DFT-r2SCAN predicts that the (11-20) Ru5Ni3 surface (space group P3m1, No. 156) (d_slab = 4.0 Å) has a N(E) within ~0.2 eV of E_F of 1.100 states/eV per atom, a spin polarization ratio near the Fermi energy of -18.39 % and a largest single-site spin moment (m_max) of 0.914 μB.
DFT-r2SCAN predicts that the (100) La2ScGe2 surface (space group P4/mbm, No. 127) (d_slab = 14.9 Å) has an average nearest-neighbor distance ⟨d_NN⟩ of 2.883 Å, a slab thickness between the outermost nuclei of 14.02 Å and a shortest interatomic distance of 2.576 Å.
DFT-HSE06 predicts that KAuCl2 (space group C2/m, No. 12) has a calculated E_g (direct) of 5.229 eV.
DFT-r2SCAN predicts that Y8FeSb3TeSe3 (space group C2/m, No. 12) has a V/N of 27 Å³/atom.
rVV10 gives a sheet of Mo2SSe2Te (space group Cm) (2 layers) a directionally averaged hole effective mass (harmonic mean) of 3.671 m_e.
r2SCAN+rVV10 predicts that a neutral vacant Sc site (Va_Sc) (next to 3 In, 10 Sc and 2 Te) in Sc10In3Te3 (space group P-62m, No. 189) (supercell of 32 atoms) has a N(E) within ~0.4 eV of E_F of 0.829 states/eV per atom.
DFT-r2SCAN predicts that Ge at the Si position (Ge_Si) (6-fold site) in Ni3Si4 (space group R-3m, No. 166) (1 out of 16) has a substitution energy E_sub of 0.3 eV.
DFT-HSE06 predicts that the (110) Mg4La5Al surface (space group P4/mmm, No. 123) (d_slab = 5.5 Å) has a calculated energy band gap of 0.0 eV.
DFT-PBEsol gives Sb substituting for Pt in L12 MnPt3 (space group Pm-3m) (1 in 24) (remark: doubtful) a total magnetic moment per cell of 34.58 μB.
DFT-r2SCAN predicts that O at the P position (O_P) in ZnSnPSb (space group I2_12_12_1, No. 24) (1 out of 8) has a cell length a of 5.940 Å, a length of lattice vector b of 5.957 Å, a c lattice constant of 11.85 Å, an avg. dopant–NN distance (4 neighbors) of 2.220 Å and a lattice volume change on a per-atom basis of -2.352 %.
N12 predicts that Na4GaI5 (space group C2/m) has a calculated energy band gap of 3.1 eV.
HISS gives the (001) surface of Pt8PdCu2 (space group C2/m) (11.8 Å film) a WF of 5.3 eV.
MACE-MPA-0+D3(BJ) (machine-learned potential) predicts that Sr2ZnHgO4 (space group P2/m) has a V/N of 20 Å³/atom.
DFT-HSE06 predicts that Cl at the O position (Cl_O) (next to 1 Ga and 1 Ta) in Ba4GaTaO8 (space group Cmmm, No. 65) (1 out of 24) has a calculated widest gap in the density of states around E_F of 4.561 eV and a calculated HOMO-LUMO energy gap ΔE_HL of 0.000 eV.
GAM gives ZnAlGaSe4 (space group Imma, No. 74) a polycrystalline transverse sound velocity of 2.261 km/s and a Debye temperature from elastic constants of 263.5 K.
PET-OMAD-S (machine-learned potential) predicts that SnGe4S4Te (space group R3m) (remark: without LO-TO splitting) has an ω_max(Γ) of 254 cm-1.
DFT-r2SCAN gives spinel CdAl2O4 a formation energy from the elements of -2.7 eV atom⁻¹. When it is measured, the formation enthalpy is -1917 kJ/mol (298 K, Kubaschewski's thermochemical tables).
PBEsol+U gives Pd at the Ni position (Pd_Ni) in spinel Ni2GeO4 (1 out of 8) (remark: doubtful: the moment doesn't fit the electron count, so bands are partly filled on this k-mesh) a total magnetic moment per cell of 12.11 μB and a largest single-site spin moment (m_max) of 1.738 μB.
DFT-HSE06 gives Cu3Ag3Sn2Sb2 (space group Pm, No. 6) (remark: doubtful: the cell and its end members may not have kept one structure) a formation energy referenced to the P21/m phases of Ag3SnSb and Cu3SnSb of 21.41 meV/atom.
DFT-PBEsol gives ScFe4Ga4Al4 (space group I4/mmm) an elastic stiffness c13 of 67.83 GPa, an elastic stiffness c33 of 282.0 GPa, an elastic stiffness c44 of 74.14 GPa, a largest single-site spin moment (m_max) of 1.394 μB and a ν (Hill average) of 0.239.
PET-OMat-S (machine-learned potential) predicts that the (001) LaRhSi2 surface (space group Cmcm, No. 63) (d_slab = 4.2 Å) has a surface energy of 1.2 J m-2.
DFT-PBEsol gives a neutral vacant P site (Va_P) (site 3 of 4) in Al5P4As (space group Cm, No. 8) (50 atoms per supercell, pure elements as reference) a formation energy of 4.3 eV.
DFT-r2SCAN predicts that the (101) Ti6CSb2 surface (space group Fm-3m, No. 225) (d_slab = 19.1 Å) has a N(E) within ~0.2 eV of E_F of 0.957 states/eV per atom.
DFT-r2SCAN gives Zr at the Hf position (Zr_Hf) in Sc3HfPd4 (space group R-3m, No. 166) (1 out of 4) a N(E) within ~0.4 eV of E_F of 0.716 states/eV per atom.